Compound; Space group; Case; Theory; Remark; Result; expt.
BeZn3Te4; I-42m; +1% biaxial strain parallel to (001); GGA-PBEsol; -; "energy relative to the unstrained cell 1.205 meV/atom; mean in-plane stress, positive in tension 0.726 GPa"; -
A15 elemental iron; -; -; r²SCAN; without LO-TO splitting; highest zone-center phonon frequency 385 cm-1; -
cubic barium silicide; -; (111) biaxial strain, ε_∥ = +2%, ε_⊥ = 0; mBJ; -; calculated smallest direct gap 0.351 eV; BaSi2 (Pnma): smallest direct gap 1.39 eV (film, 500 nm, 295 K, direct absorption edge from photocurrent spectrum)
molybdenum (Mo); -; -; r²SCAN; -; phonon-limited resistivity at 300 K 5 μΩ cm; resistivity 5.34 μΩ cm (polycrystal, 293 K, handbook value)
AgSbSn; Pmc21; -; r²SCAN; -; formation energy 0.1 eV/atom; -
InSeH; P1; -; evGW0@r2SCAN; -; calculated smallest direct gap 2.492 eV; -
TiNbGaAl; Pmmm; +1% biaxial strain parallel to (100); r²SCAN; -; "density of states within about 0.2 eV of the Fermi level 0.521 states/eV per atom; mean Fermi velocity 5.104 10⁵ m/s; energy relative to the unstrained cell 1.196 meV/atom; mean in-plane stress, positive in tension 1.004 GPa"; -
FeNiP; P4/nmm; -; GGA-PBEsol; -; volume 11 Å³/atom; -